At the DFT-HSE06 level, LaAuSO2 (space group #4) (biaxial ε∥ = -2.4%, (001) plane) shows a cell volume per atom of 20 Å³ per atom. According to DFT-r2SCAN, MoGaSb (space group #107) has a cell volume per atom of 17 Å³ per atom. According to DFT-r2SCAN, AlInN2 (space group P-4m2) (+3% uniaxial strain along [100]) has a cell volume per atom of 13 Å³ per atom. At the DFT-r2SCAN level, VPt (space group P4/mmm) shows a cell volume per atom of 14 Å³ per atom. Measurements on VPt (P4/mmm) find a volume of 14.08 Å³/atom (diffraction). According to DFT-HSE06, CaTiPt2Ga (space group #119) has a cell volume per atom of 19 Å³ per atom. At the EAM (force field) level, Ag2AuCu (space group #123) shows a cell volume per atom of 16 Å³ per atom. At the rev-vdW-DF2 level, linzhiite (FeSi2) (biaxial ε∥ = -1.6%, (001) plane) shows a cell volume per atom of 12 Å³ per atom. Experiment gives unstrained FeSi2 (P4/mmm) a volume of 12.88 Å³/atom (diffraction). According to PET-MAD-S 1.6 (machine-learned potential), BeZn3SeTe3 (space group #38) has a cell volume per atom of 26 Å³ per atom.